Simulation summary

Q: What does DFT-PBEsol give for F6PbSn (R-3, no. 148) (window: 120 400)?
A: The maximum zone-center phonon frequency without the nonanalytic correction is 557 1/cm.

Q: What does DFT-r2SCAN give for As2BiO8Sb (Pm, no. 6)?
A: The maximum zone-center phonon frequency without the nonanalytic correction is 920 1/cm, the dominant Raman peak position (700–1400 cm⁻¹ window) is 810 1/cm, the scattering efficiency S of the strongest band at Raman shifts from 700 to 1400 cm⁻¹ is 84.8 10⁻⁹ per cm and steradian, the total Raman dS/dΩ (non-LO modes, 700–1400 cm⁻¹) is 350.4 10⁻⁹ per cm and steradian and the Raman area ratio A_peak/A_total (strongest peak within 700–1400 cm⁻¹ over full spectrum) is 6 %.

Task: estimate the DFT-r2SCAN result for monoclinic AlNbO4 (C2/m).
Answer: maximum zone-center phonon frequency without the nonanalytic correction 934 1/cm, dominant Raman peak position (120–400 cm⁻¹ window) 125 1/cm, scattering efficiency S of the strongest band at Raman shifts from 120 to 400 cm⁻¹ 61.7 10⁻⁹ per cm and steradian, total Raman dS/dΩ (non-LO modes, 120–400 cm⁻¹) 246.9 10⁻⁹ per cm and steradian and Raman area ratio A_peak/A_total (strongest peak within 120–400 cm⁻¹ over full spectrum) 6 %

Task: estimate the r2SCAN+rVV10 result for Al2BeS4 (I-4, no. 82).
Answer: maximum zone-center phonon frequency without the nonanalytic correction 552 1/cm, dominant Raman peak position (120–400 cm⁻¹ window) 246 1/cm, scattering efficiency S of the strongest band at Raman shifts from 120 to 400 cm⁻¹ 381.8 10⁻⁹ per cm and steradian, total Raman dS/dΩ (non-LO modes, 120–400 cm⁻¹) 713.5 10⁻⁹ per cm and steradian and Raman area ratio A_peak/A_total (strongest peak within 120–400 cm⁻¹ over full spectrum) 50 %

Q: What does DFT-r2SCAN give for Cs2F6Pd (Fm-3m, no. 225)?
A: The maximum zone-center phonon frequency without the nonanalytic correction is 587 1/cm, the frequency ω of the phonon with the highest Raman intensity is 220 1/cm, the dS/dΩ of the strongest Raman line with ω > 50 cm⁻¹ is 114.5 10⁻⁹ per cm and steradian, the total Raman scattering efficiency above 50 cm⁻¹ (excluding LO modes) is 274.3 10⁻⁹ per cm and steradian and the area of the strongest Raman peak normalized to the total area above 50 cm⁻¹ (LO phonons omitted) is 42 %.

Q: What does DFT-r2SCAN give for chromium diphosphide (Cmc2_1, no. 36)?
A: The maximum zone-center phonon frequency without the nonanalytic correction is 542 1/cm, the lowest optic-mode frequency ω_opt,min is 242 1/cm and the rms vibrational wavenumber is 327 1/cm.

Task: estimate the DFT-r2SCAN result for GdGeH2Ni (P6_3/mmc, no. 194).
Answer: maximum zone-center phonon frequency without the nonanalytic correction 1469 1/cm, lowest optic-mode frequency ω_opt,min 96 1/cm and vibrational frequency of hydrogen moving in phase with its own copies 1046 1/cm

Q: What does DFT-r2SCAN give for KIO3 (I23)?
A: The maximum zone-center phonon frequency without the nonanalytic correction is 800 1/cm.

Task: estimate the DFT-r2SCAN result for Ba(ClO3)2·H2O (C2/c).
Answer: maximum zone-center phonon frequency without the nonanalytic correction 3717 1/cm, dominant Raman peak position (700–1400 cm⁻¹ window) 937 1/cm, scattering efficiency S of the strongest band at Raman shifts from 700 to 1400 cm⁻¹ 101.4 10⁻⁹ per cm and steradian, total Raman dS/dΩ (non-LO modes, 700–1400 cm⁻¹) 203.3 10⁻⁹ per cm and steradian and Raman area ratio A_peak/A_total (strongest peak within 700–1400 cm⁻¹ over full spectrum) 26 %
In the lab, it shows a highest zone-centre phonon of 3582 cm⁻¹ (90 K, vibrational spectroscopy).

Task: estimate the DFT-r2SCAN result for CsNbB2O6 (Cm).
Answer: maximum zone-center phonon frequency without the nonanalytic correction 1370 1/cm, dominant Raman peak position (120–400 cm⁻¹ window) 245 1/cm, scattering efficiency S of the strongest band at Raman shifts from 120 to 400 cm⁻¹ 201.7 10⁻⁹ per cm and steradian, total Raman dS/dΩ (non-LO modes, 120–400 cm⁻¹) 321.1 10⁻⁹ per cm and steradian and Raman area ratio A_peak/A_total (strongest peak within 120–400 cm⁻¹ over full spectrum) 22 %

Q: What does r2SCAN+rVV10 give for hydrophilite (calcium chloride)?
A: The maximum zone-center phonon frequency without the nonanalytic correction is 254 1/cm, the frequency ω of the phonon with the highest Raman intensity is 213 1/cm, the dS/dΩ of the strongest Raman line with ω > 50 cm⁻¹ is 13.1 10⁻⁹ per cm and steradian, the total Raman scattering efficiency above 50 cm⁻¹ (excluding LO modes) is 48.2 10⁻⁹ per cm and steradian and the area of the strongest Raman peak normalized to the total area above 50 cm⁻¹ (LO phonons omitted) is 27 %.

Task: estimate the DFT-r2SCAN result for AlB4Ti (Immm, no. 71).
Answer: maximum zone-center phonon frequency without the nonanalytic correction 972 1/cm, lowest optic-mode frequency ω_opt,min 239 1/cm and rms vibrational wavenumber 577 1/cm

Task: estimate the DFT-r2SCAN result for Sr2HgF6 (Immm).
Answer: maximum zone-center phonon frequency without the nonanalytic correction 350 1/cm, dominant Raman peak position (120–400 cm⁻¹ window) 350 1/cm, scattering efficiency S of the strongest band at Raman shifts from 120 to 400 cm⁻¹ 32.9 10⁻⁹ per cm and steradian, total Raman dS/dΩ (non-LO modes, 120–400 cm⁻¹) 105.8 10⁻⁹ per cm and steradian and Raman area ratio A_peak/A_total (strongest peak within 120–400 cm⁻¹ over full spectrum) 22 %

Q: What does r2SCAN+rVV10 give for bromine trifluoride (Cmc2_1, no. 36)?
A: The maximum zone-center phonon frequency without the nonanalytic correction is 639 1/cm, the dominant Raman peak position (120–400 cm⁻¹ window) is 216 1/cm, the scattering efficiency S of the strongest band at Raman shifts from 120 to 400 cm⁻¹ is 226.9 10⁻⁹ per cm and steradian, the total Raman dS/dΩ (non-LO modes, 120–400 cm⁻¹) is 816.1 10⁻⁹ per cm and steradian and the Raman area ratio A_peak/A_total (strongest peak within 120–400 cm⁻¹ over full spectrum) is 13 %.

Task: estimate the r2SCAN+rVV10 result for Cl2PRbS2 (C2/c, no. 15).
Answer: maximum zone-center phonon frequency without the nonanalytic correction 713 1/cm

Q: What does DFT-r2SCAN give for lanthanum niobate (I4_1/a, no. 88)?
A: The maximum zone-center phonon frequency without the nonanalytic correction is 807 1/cm, the dominant Raman peak position (700–1400 cm⁻¹ window) is 807 1/cm, the scattering efficiency S of the strongest band at Raman shifts from 700 to 1400 cm⁻¹ is 295.6 10⁻⁹ per cm and steradian, the total Raman dS/dΩ (non-LO modes, 700–1400 cm⁻¹) is 295.6 10⁻⁹ per cm and steradian and the Raman area ratio A_peak/A_total (strongest peak within 700–1400 cm⁻¹ over full spectrum) is 24 %.
In the lab, LaNbO4 (C2/c) shows a highest zone-centre phonon of 803 cm⁻¹ (at room temperature, by Raman spectroscopy, on a polycrystal).

Task: estimate the DFT-r2SCAN result for H3MoTi (Cmme, no. 67).
Answer: maximum zone-center phonon frequency without the nonanalytic correction 1543 1/cm, lowest optic-mode frequency ω_opt,min 117 1/cm and vibrational frequency of hydrogen moving in phase with its own copies 1331 1/cm

Task: estimate the DFT-r2SCAN result for As2Cu4Na (R-3m, no. 166).
Answer: maximum zone-center phonon frequency without the nonanalytic correction 230 1/cm, lowest optic-mode frequency ω_opt,min 61 1/cm and vibrational frequency of sodium moving in phase with its own copies 126 1/cm

Task: estimate the DFT-r2SCAN result for H4IrK (P4/mmm, no. 123).
Answer: maximum zone-center phonon frequency without the nonanalytic correction 2126 1/cm and lowest optic-mode frequency ω_opt,min -692 1/cm

Task: estimate the DFT-r2SCAN result for scheelite-type strontium molybdate.
Answer: maximum zone-center phonon frequency without the nonanalytic correction 902 1/cm, dominant Raman peak position (120–400 cm⁻¹ window) 326 1/cm, scattering efficiency S of the strongest band at Raman shifts from 120 to 400 cm⁻¹ 148.5 10⁻⁹ per cm and steradian, total Raman dS/dΩ (non-LO modes, 120–400 cm⁻¹) 379.4 10⁻⁹ per cm and steradian and integrated intensity of the strongest Raman peak between 120 and 400 cm⁻¹ relative to the total above 50 cm⁻¹ (LO modes excluded) 17 %
In the lab, SrMoO4 (I41/a) shows a highest zone-centre phonon of 888 cm⁻¹ (spontaneous Raman).

Q: What does DFT-r2SCAN give for sodium molybdate (Fd-3m, no. 227)?
A: The maximum zone-center phonon frequency without the nonanalytic correction is 910 1/cm, the dominant Raman peak position (120–400 cm⁻¹ window) is 309 1/cm, the scattering efficiency S of the strongest band at Raman shifts from 120 to 400 cm⁻¹ is 100.9 10⁻⁹ per cm and steradian, the total Raman dS/dΩ (non-LO modes, 120–400 cm⁻¹) is 119.7 10⁻⁹ per cm and steradian and the Raman area ratio A_peak/A_total (strongest peak within 120–400 cm⁻¹ over full spectrum) is 39 %.
As measured, Na2MoO4 (Fd-3m) has a highest zone-centre phonon of 888 cm⁻¹ (cubic spinel, powder, 300 K, Raman spectroscopy).

Task: estimate the DFT-r2SCAN result for lanthanum oxyhydride (F-43m, no. 216).
Answer: maximum zone-center phonon frequency without the nonanalytic correction 951 1/cm, dominant Raman peak position (120–400 cm⁻¹ window) 265 1/cm, scattering efficiency S of the strongest band at Raman shifts from 120 to 400 cm⁻¹ 322.7 10⁻⁹ per cm and steradian, total Raman dS/dΩ (non-LO modes, 120–400 cm⁻¹) 322.7 10⁻⁹ per cm and steradian and Raman area ratio A_peak/A_total (strongest peak within 120–400 cm⁻¹ over full spectrum) 52 %

Q: What does r2SCAN+rVV10 give for Sb3O3(BO3) (R3)?
A: The maximum zone-center phonon frequency without the nonanalytic correction is 1221 1/cm, the dominant Raman peak position (120–400 cm⁻¹ window) is 380 1/cm, the scattering efficiency S of the strongest band at Raman shifts from 120 to 400 cm⁻¹ is 285.0 10⁻⁹ per cm and steradian, the total Raman dS/dΩ (non-LO modes, 120–400 cm⁻¹) is 865.4 10⁻⁹ per cm and steradian and the Raman area ratio A_peak/A_total (strongest peak within 120–400 cm⁻¹ over full spectrum) is 24 %.

Q: What does DFT-r2SCAN give for yttrium oxychloride (R-3m, no. 166)?
A: The maximum zone-center phonon frequency without the nonanalytic correction is 515 1/cm, the dominant Raman peak position (120–400 cm⁻¹ window) is 164 1/cm, the scattering efficiency S of the strongest band at Raman shifts from 120 to 400 cm⁻¹ is 145.4 10⁻⁹ per cm and steradian, the total Raman dS/dΩ (non-LO modes, 120–400 cm⁻¹) is 193.5 10⁻⁹ per cm and steradian and the Raman area ratio A_peak/A_total (strongest peak within 120–400 cm⁻¹ over full spectrum) is 45 %.